Benchmark for CaMgSi2O6 (C2/c)

Young's modulus. In the lab it is 160.3 GPa (diopside, isotropic mean value for mineral), 170 GPa (diopside, sintered bioceramic) and 165 GPa (diopside, polycrystal, quasi-isotropic average). Calculations give 114 GPa with DFT-r2SCAN.

Longitudinal speed of sound. Experiment gives 7.7 km/s (diopside), 7.84 km/s (pyroxene (diopside)) and 7.859 km/s (diopside, single crystal, 298 K, Hill average from single-crystal elastic constants, Brillouin scattering). Calculations give 7.1 km/s with DFT-r2SCAN.

Formation energy. In the lab it is -3200.5 kJ/mol, or -3.3171 eV/atom (formation enthalpy, diopside, 298 K). Calculations give -3.114 eV/atom with DFT-r2SCAN.

Density. Experiment gives 3.3 g/cm³ (diopside, approximate value) and 3.275 g/cm³ (diopside, single crystal, at 1 atm). Calculations give 2.88 g/cm³ with DFT-r2SCAN.

Debye temperature. Experiment gives 662 K (298 K, from elastic constants). Calculations give 561 K with DFT-r2SCAN.

Volume. Measurements give 10.93 Å³/atom (10 K, diffraction), 10.98 Å³/atom (diffraction), 10.97 Å³/atom (diffraction) and 10.96 Å³/atom (297 K, diffraction). Calculations give 12.49 Å³/atom with DFT-r2SCAN.

Highest zone-center phonon (calculated without LO-TO splitting). Measurements give 1074 cm⁻¹ (powder, FTIR absorption peak). Calculations give 1039 cm⁻¹ with DFT-r2SCAN.

Transverse speed of sound. Experiment gives 4.39 km/s (diopside, mean value for mineral), 4380 m/s, or 4.38 km/s (diopside, isotropic Voigt-Reuss-Hill average from single-crystal elastic constants), 4.44 km/s (diopside) and 4.51 km/s (pyroxene (diopside)). Calculations give 3.92 km/s with DFT-r2SCAN.

Poisson's ratio. In the lab it is 0.25 (diopside, isotropic Voigt-Reuss-Hill average from single-crystal elastic constants). Calculations give 0.28 with DFT-r2SCAN.

Static dielectric constant. Experiment gives 7.16 (diopside). Calculations give 6.64 with DFT-r2SCAN.